Formula & Space group & System & measured & Method & Result \\
\hline
trigonal Bi$_{4}$Co$_{4}$Zr$_{4}$ScNaTe$_{2}$ & P3m1 & - & - & DFT (r2SCAN) & magnetic moment 0.0 μB/atom \\
rhombohedral IrRhTiHfLi$_{2}$GeSi & R3m & temperature: 300 & - & Boltzmann equation in PET-OMat, on a structure that the potential relaxed and DFT didn't & share of the lattice thermal conductivity that is tunnelling between modes at 300 K by the Boltzmann equation in a learned potential 1.47 %; share of the heat-carrying phonons' scattering that is by four-phonon collisions at 300 K by the Boltzmann equation in a learned potential 4.1 %; free path beyond which half of the heat is carried at 300 K by the Boltzmann equation in a learned potential 43.9 nm; lattice thermal conductivity along a at 300 K by the Boltzmann equation in a learned potential 10.21 W/(m K); lattice thermal conductivity along b at 300 K by the Boltzmann equation in a learned potential 10.21 W/(m K); lattice thermal conductivity along c at 300 K by the Boltzmann equation in a learned potential 6.48 W/(m K) \\
monoclinic Pd$_{3}$Ca$_{6}$SrO$_{12}$ & P2/c & (11$\bar{1}$) surface & - & DFT (r2SCAN) & surface energy 0.9 J/m2 \\
tetragonal Be$_{3}$ZnSe$_{4}$ & I$\bar{4}$2m & - & - & r2SCAN+rVV10 & magnetic moment 0.0 μB/atom \\
trigonal InBr$_{3}$ & P$\bar{3}$ & - & - & DFT (r2SCAN) & bulk modulus 24 GPa \\
MoZn2 & P63/mmc & (10-11) surface & - & DFT (PBEsol) & surface energy 2.2 J/m2 \\
monoclinic MoWSrO$_{7}$ & P2$_{1}$/c & - & - & DFT (r2SCAN) & volume 16 Å³/atom \\
monoclinic CrCuS$_{2}$ & P2$_{1}$/m & - & CrCuS2 (R3m): smallest direct gap 1.21 eV (nanostructure, UV-vis-NIR absorption) & hybrid DFT (HSE06) & calculated least direct gap 1.82 eV \\
hexagonal ScAs & P6$_{3}$/mmc & - & - & HSEsol & magnetic moment 0.0 μB/atom \\
trigonal Cs$_{3}$H$_{2}$I & P$\bar{3}$m1 & (01$\bar{1}$2) surface & - & r2SCAN+rVV10 & surface energy 0.1 J/m2 \\
rhombohedral Fe$_{15}$V$_{4}$Ti$_{4}$Si$_{9}$ & R3m & - & - & DFT (r2SCAN) & shear modulus 160 GPa; Young's modulus 398 GPa \\
YSc2Au3Sb4 & I-42d & temperature: 600, bands: hse06, carriers: holes, doping: 19 & - & phonons at Γ and the response to a field (r2SCAN+rVV10) & static permittivity, as AMSET was given it 37.1; polar phonon's effective energy 17 meV \\
orthorhombic PtMgLi & Cmcm & - & - & DFT (PBEsol) & bulk modulus 83 GPa \\
trigonal NiMg$_{2}$O$_{3}$ & P$\bar{3}$m1 & - & - & DFT (r2SCAN) & formation energy -2.4 eV/atom \\
monoclinic ZnCd$_{2}$I$_{6}$ & P2$_{1}$/c & - & - & r2SCAN with the gap of HSE06, with independent particles & film's extinction coefficient k at 193 nm 1.22; film's refractive index n at 193 nm 2.57 \\
triclinic Nb$_{3}$MgO$_{5}$ & P$\bar{1}$ & - & - & r2SCAN+U & formation energy -2.5 eV/atom \\
monoclinic Mo$_{3}$C$_{2}$ & C2/m & (10$\bar{1}$) surface & - & DFT-LDA & surface energy 2.1 J/m2 \\
tetragonal WRh$_{2}$O$_{6}$ & P4$_{2}$/mnm & temperature: 300 & - & hybrid DFT (HSE06) & lattice thermal conductivity along c at 300 K by the Boltzmann equation in HSE06 16.48 W/(m K) \\
tetragonal Al$_{3}$AgAs$_{2}$Se$_{2}$ & P$\bar{4}$m2 & - & - & PBEsol, with HSE06's band energies & acoustic phonons' share of the holes' resistance, to the nearest 5% 5 %; momentum relaxation time of holes 34 fs; hole mobility along c, where the crystal is tetragonal, trigonal or hexagonal 50 cm²/(V s); hole mobility from full matrix elements, along the best axis 63 cm²/(V s); size of the Seebeck coefficient with 10¹⁸ holes per cm³, by that model 460 μV/K; holes' density-of-states mass on HSE06's bands 0.84 mₑ \\
orthorhombic SnMg$_{2}$N & Pbcm & - & - & DFT (r2SCAN) & magnetic moment 0.0 μB/atom \\
orthorhombic Al$_{4}$AgY$_{3}$Ba$_{4}$O$_{15}$ & Cmc2$_{1}$ & - & - & DFT (r2SCAN) & lattice thermal conductivity along a at 300 K by the Boltzmann equation in r2SCAN 1.01 W/(m K); lattice thermal conductivity along b at 300 K by the Boltzmann equation in r2SCAN 1.23 W/(m K); lattice thermal conductivity along c at 300 K by the Boltzmann equation in r2SCAN 1.17 W/(m K); free path beyond which half of the heat is carried at 300 K by the Boltzmann equation in r2SCAN 8.7 nm; mean lattice thermal conductivity with one isotope of each element at 300 K by the Boltzmann equation in r2SCAN 1.14 W/(m K); share of the heat-carrying phonons' scattering that is by four-phonon collisions at 300 K by the Boltzmann equation in r2SCAN 20.6 % \\
monoclinic V$_{2}$O$_{5}$ & C2/m & - & V2O5 (Pmmn): cohesive energy 5.56 eV per atom; V2O5 (shcherbinaite, Pmmn): density 3.36 g/cm³ (synthetic) & r2SCAN+rVV10 & density 3.50 g/cm³; energy above competing phases 15 meV/atom; cohesive energy 5.94 eV/atom \\
Ca4TlSn3 & P4/mmm & - & - & DFT (r2SCAN) & bulk modulus 40 GPa \\
SiO(SeO3) & Pnma & - & - & r2SCAN+rVV10 & density 3.23 g/cm³; energy above competing phases 79 meV/atom; cohesive energy 4.95 eV/atom \\